Calculated properties

Within M08-HX, ordered GaTe0.75Se0.25 [P3m1] is found to have a calculated direct gap Eg,dir of 3.497 eV.
ScCdGaAl [Pmmm] was studied in HSE06 (remark: without LO-TO splitting), where its highest-frequency Γ mode without LO–TO splitting equals 286 cm⁻¹.
Within LDA, Al1 C4 Hf2 Nb1 [Pmmm] is found to have an average volume per atom of 11.2 Å³/atom.
ordered Si0.25Ge0.75 [R-3m] was studied in PBEsol, where its lowest zone-center optical phonon frequency (negative if imaginary) equals 53.39 cm⁻¹.
Al1 Lu1 O1 Y2 [P4/mmm] (at 15 GPa) was studied in r2SCAN, where its average volume per atom equals 18.0 Å³/atom.
Cs2PbMnBr6 [P-3m1] was studied in LDA, where its calculated electronic band gap equals 1.82 eV.
Ag1 Al2 I1 Se3 [Cm] (at the lattice parameters of AgAl2S3I) was studied in PBEsol, where its calculated direct gap Eg,dir equals 1.469 eV.
Within LDA, disodium cyanamide [C2/m] is found to have an average volume per atom of 12.0 Å³/atom.
Within PBEsol, Be1 Cd2 S3 [P3m1] is found to have a heat of formation of -0.68 eV atom⁻¹.
Within SCAN+rVV10, Ag2 Hf1 Mg1 [Fm-3m] is found to have a heat of formation of -0.14 eV atom⁻¹.
Ca1 Sn1 Zn1 [F-43m] was studied in HSE12, where its lowest zone-center optical phonon frequency (negative if imaginary) equals 153.2 cm⁻¹.
Within r2SCAN+SOC, Ac1 Bi1 Rb2 S4 [P2/m] (at 2 GPa) is found to have a calculated electronic band gap of 1.84 eV.
CaCN2 [R-3m] was studied in r2SCAN, where its average volume per atom equals 14.6 Å³/atom. In the lab, it shows a volume of 14.54 Å³/atom (diffraction).
Mo1 Ni1 [Pmma] (at the lattice parameters of MoPt) was studied in r2SCAN+rVV10, where its electronic density of states near the Fermi level (within about 0.2 eV) equals 1.000 states/eV per atom and its average Fermi velocity equals 2.919 10⁵ m/s.
rhombohedral tungsten disulfide (under +1.5% shear between [1-100] and [11-20]) was studied in HSE06+D3(BJ), where its calculated direct gap Eg,dir equals 2.367 eV. In the lab, unstrained WS2 (3R, R3m) shows a smallest direct gap of 2.06 eV (77 K, A exciton transition energy, exciton binding not added).
LaBiO2S [P21/m] was studied in r2SCAN+D4, where its total (electronic + ionic) dielectric constant equals 23.6.
Within PBEsol, LaAuZn2Si [Imm2] (on the lattice of LaAuZn2Ge) is found to have a ρ(300 K) of 21.2 μΩ·cm.
Within LDA, Ge1 Na1 P1 [P3m1] is found to have an elastic modulus C13 of 18.04 GPa, an elastic modulus C33 of 63.95 GPa, an elastic modulus C44 of 17.01 GPa, a Poisson's ratio (Voigt–Reuss–Hill average) of 0.238, a polycrystalline longitudinal sound velocity of 4.945 km s⁻¹ and an isotropic aggregate VS of 2.900 km s⁻¹.
Within HSE06, Ag1 Al2 As1 Se2 [I-4m2] is found to have a calculated direct gap Eg,dir of 1.887 eV.
F2 O2 Pb2 Sr1 [C2/m] was studied in LDA, where its me* equals 0.84 m_e.
Within r2SCAN+rVV10, C1 N3 Nb2 V2 [Amm2] is found to have an electronic density of states near the Fermi level (within about 0.2 eV) of 0.513 states/eV per atom.
Within LDA (VWN), C2 Y3 [R-3m] is found to have a calculated electronic band gap of 0.00 eV.
ruthenium monosilicide [Pnma] was studied in LDA, where its electronic density of states near the Fermi level (within about 0.2 eV) equals 0.635 states/eV per atom and its E − E(CsCl-type) equals 97.17 meV atom⁻¹.
Al1 Au1 Mg2 Pd1 [C2/c] was studied in OFR2 (remark: doubtful), where its E_mix (ref. Mg2Pd2Al and Mg2Au2Al, both Immm) equals -19.30 meV atom⁻¹.